DFT results

orthorhombic NiCrOs2O8 (space group Cmmm) by r²SCAN -> cell volume per atom 10 Å3/atom
monoclinic Fe3GeO6 (space group Cc) by r2SCAN+U -> formation energy from the elements -1.7 eV/atom
IrPt2B2 (space group R-3m) by DFT-LDA -> formation energy from the elements -0.2 eV/atom
monoclinic CrB2O4F2 (space group Cm) by HSE -> calculated minimum direct energy gap 3.14 eV
penroseite (nickel diselenide) by r²SCAN -> spin polarisation of the current along its most favourable direction 0.0 %, maximum altermagnetic spin splitting 0.00 eV, avg. altermagnetic splitting ΔE_avg 0.000 eV, energy of the lowest non-altermagnetic order relative to the lowest altermagnetic order -1.9 meV per magnetic atom
NaV2O4 (space group P2/c) by r2SCAN+rVV10 -> cell volume per atom 12 Å3/atom [experimental value: NaV2O4 (C2/c): volume 11.58 Å³/atom (293 K, diffraction)]
CsBa2LuPa2O9 (space group P-3m1) by HSE -> calculated minimum direct energy gap 5.29 eV
trigonal Rb2HfF6 (rubidium hexafluorohafnate) (space group P-3m1) by HSE -> calculated minimum direct energy gap 9.54 eV
hexagonal NbN (niobium mononitride) (space group P-6m2) by r²SCAN -> formation energy from the elements -1.3 eV/atom [experimental value: NbN (phase not stated): formation enthalpy -59 kcal/mol, or -1.28 eV/atom (298 K)]
Mn2CrTaO6 (space group R3) by r²SCAN -> volumetric mass density 6.72 g/cm³, energy relative to competing phases 42 meV/atom, cohesive energy Ec 5.96 eV/atom
Na2PtSe2 (space group C2/m) by r2SCAN+rVV10 -> net magnetic moment μ 0.0 μB per atom
cubic PbNi2F6 (space group Fm-3m) by GGA-PBE -> highest magnetic moment on any atom 1.54 μB, magnetisation μ0M 0.00 T, energy gain of the FM state over the most stable alternative spin configuration -208 meV per magnetic atom
triclinic ScB2CO6 (space group P-1) by r²SCAN -> net magnetic moment μ 0.0 μB per atom
monoclinic CsRh3Se5 (space group C2/m) by HSE -> calculated band gap Eg 0.7 eV
Li2TaB4H2 (space group P6/mmm) by r²SCAN -> formation energy from the elements -0.3 eV/atom
monoclinic RbRhOF4 (space group C2/m) by r2SCAN+rVV10 -> shear modulus μ 30.5 GPa, Young modulus 75.2 GPa